Calculated properties

Within mBEEF, Ge substituting for As in Sr2Ni2As2N (C2/m) (1 in 8) is found to have a DOS near E_F (about ±0.4 eV) of 0.551 states/eV per atom.

A (100) thin film of Co2PtSi2 (around 13 Å in thickness, indices relative to the ordered structure's axes, outermost Co exchanged for Ir) was studied in HSE06 hybrid DFT, where its DOS near E_F (about ±0.2 eV) equals 0.440 states/eV per atom.

The (10-10) surface of RhPdAs (P-62m) (5.6 Å film) was studied in mBEEF, where its DOS near E_F (about ±0.2 eV) equals 0.411 states/eV per atom.

Within r2SCAN meta-GGA, TiTaRu4Al2 (P4/mmm) is found to have a DOS near E_F (about ±0.4 eV) of 0.602 states/eV per atom.

Cd on the Nb site (3-fold site) in Ba5Nb4O15 (P-3m1) (substitution level 1/4) was studied in r2SCAN meta-GGA, where its total spin moment m_s of the cell equals 3 Bohr magnetons and its maximum local spin moment equals 0.951 Bohr magnetons.

Within r2SCAN+D3(BJ), ScSbSe3 (P2_1/m) is found to have a V/N of 26.2 Å³/atom.

Within rev-vdW-DF2, γ-H4NBr (P4/nmm) is found to have a V/N of 11.0 Å³/atom. When H4NBr (P4/nmm) is measured, the volume is 11.70 Å³/atom (diffraction).

SnSi2Ge3C2 (Pmm2) was studied in r2SCAN meta-GGA, where its calculated density equals 5.365 g/cm³, its average nearest-neighbor distance equals 2.089 Å, its lattice constant a equals 2.720 Å, its lattice parameter b equals 8.722 Å, its unit cell dimension c equals 5.438 Å and its mean nearest-neighbour distance of Si equals 1.984 Å.